{"formula": "WC-type NbN", "sg": "P-6m2", "xc": "GGA-PBE", "volume [Å³/atom]": 11, "experimental value": "volume = 10.44 Å³/atom (diffraction)"}